Simulation summary

At the mBEEF level, LiNaBi2Ti4O12 in Amm2, orthorhombic (remark: doubtful: it includes the strain energy of another functional's geometry) shows a formation energy from the elements of -2.66 eV atom⁻¹. According to DFT (PBEsol), Mo2N in I41/amd has a formation energy from the elements of -0.42 eV atom⁻¹. Experiment gives it a formation enthalpy of -81.89 kJ/mol (powder, 298 K, combustion calorimetry). According to RPA@r2SCAN, TiMo2TaSi4 in Pmm2, orthorhombic (remark: doubtful: it includes the strain energy of another functional's geometry) has a formation energy from the elements of -0.26 eV atom⁻¹. According to r2SCAN meta-GGA, ordered Si0.5Ge0.5S2 in P1, triclinic has a formation energy from the elements of -0.59 eV atom⁻¹. According to MACE-MPA-0 (machine-learned potential), MgZn4SSe4 in R3m, rhombohedral has a formation energy from the elements of -0.83 eV atom⁻¹. According to DFT-LDA, PdNi2Sn in P4/mmm, tetragonal (remark: doubtful: it includes the strain energy of another functional's geometry) has a formation energy from the elements of -0.29 eV atom⁻¹. At the DFT (PBEsol) level, Fe9Al2In in P-3m1, trigonal shows a formation energy from the elements of -0.05 eV atom⁻¹. At the rev-vdW-DF2 level, MgIr2CoC in P4/mmm, tetragonal shows a formation energy from the elements of -0.06 eV atom⁻¹. At the DFT-LDA level, Cd5Zn2Se3Te4 in R3m, rhombohedral (remark: doubtful: it includes the strain energy of another functional's geometry) shows a formation energy from the elements of -0.35 eV atom⁻¹. At the HSE06 hybrid DFT level, Au2CdGeS3Se in Cm shows a formation energy from the elements of -0.28 eV atom⁻¹. According to r2SCAN meta-GGA, BaBi in P63/mmc, hexagonal has a formation energy from the elements of -1.07 eV atom⁻¹. According to rev-vdW-DF2, Ti2S2TeSe in Pmc21, orthorhombic has a formation energy from the elements of -1.20 eV atom⁻¹. According to DFT (PBEsol), antiperovskite La3InO in Pm-3m, cubic has a formation energy from the elements of -1.50 eV atom⁻¹. According to r2SCAN meta-GGA, K2MgBr2Cl2 in I4/mmm, tetragonal has a formation energy from the elements of -2.12 eV atom⁻¹. According to vdW-DF-cx, HfZrSnSe6 in P312, trigonal (remark: doubtful: it includes the strain energy of another functional's geometry) has a formation energy from the elements of -1.01 eV atom⁻¹. At the DFT (PBEsol) level, Ba3As2P in P-62m shows a formation energy from the elements of -1.07 eV atom⁻¹. At the vdW-DF2 level, WIr2Co in Amm2 (remark: doubtful: it includes the strain energy of another functional's geometry) shows a formation energy from the elements of -0.14 eV atom⁻¹. At the optB88-vdW level, LaZnGe in P63/mmc, hexagonal shows a formation energy from the elements of -0.72 eV atom⁻¹. At the optPBE-vdW level, Mo2NbW5 in Cmmm, orthorhombic shows a formation energy from the elements of -0.03 eV atom⁻¹. According to r2SCAN meta-GGA, La4RhLi2In in R-3m, rhombohedral has a formation energy from the elements of -0.38 eV atom⁻¹. According to DFT (PBEsol), Hf5Ga2C3 in R-3m, rhombohedral has a formation energy from the elements of -0.89 eV atom⁻¹. At the RPA@r2SCAN level, In3PAs2 in P4/mmm, tetragonal shows a formation energy from the elements of 0.22 eV atom⁻¹. At the r2SCAN meta-GGA level, NbSn in I4/mmm shows a formation energy from the elements of -0.06 eV atom⁻¹. According to HSE06 hybrid DFT, Z phase (TaCrN) (remark: doubtful: it includes the strain energy of another functional's geometry) has a formation energy from the elements of -0.56 eV atom⁻¹. At the GAM level, PbVF6 in R-3m, rhombohedral shows a formation energy from the elements of -2.70 eV atom⁻¹. According to HSE06 hybrid DFT, AlVO4 in Cmcm, orthorhombic has a formation energy from the elements of -2.73 eV atom⁻¹. At the DFT (PBEsol) level, Si5CSn4 in R3m, rhombohedral shows a formation energy from the elements of 0.38 eV atom⁻¹. According to r2SCAN+rVV10, Pt7Ag in Fm-3m has a formation energy from the elements of -0.02 eV atom⁻¹. According to r2SCAN-L, SnNi2SeS2 in C2/m, monoclinic (remark: doubtful: it includes the strain energy of another functional's geometry) has a formation energy from the elements of -0.39 eV atom⁻¹. At the r2SCAN meta-GGA level, Nb6AgHg3 in Amm2, orthorhombic shows a formation energy from the elements of 0.10 eV atom⁻¹. According to r2SCAN meta-GGA, TaWFe2Co8 in P-4m2, tetragonal (remark: doubtful) has a formation energy from the elements of 0.02 eV atom⁻¹. At the SOGGA11 level, Nb2GaC in R3m, rhombohedral shows a formation energy from the elements of -0.71 eV atom⁻¹.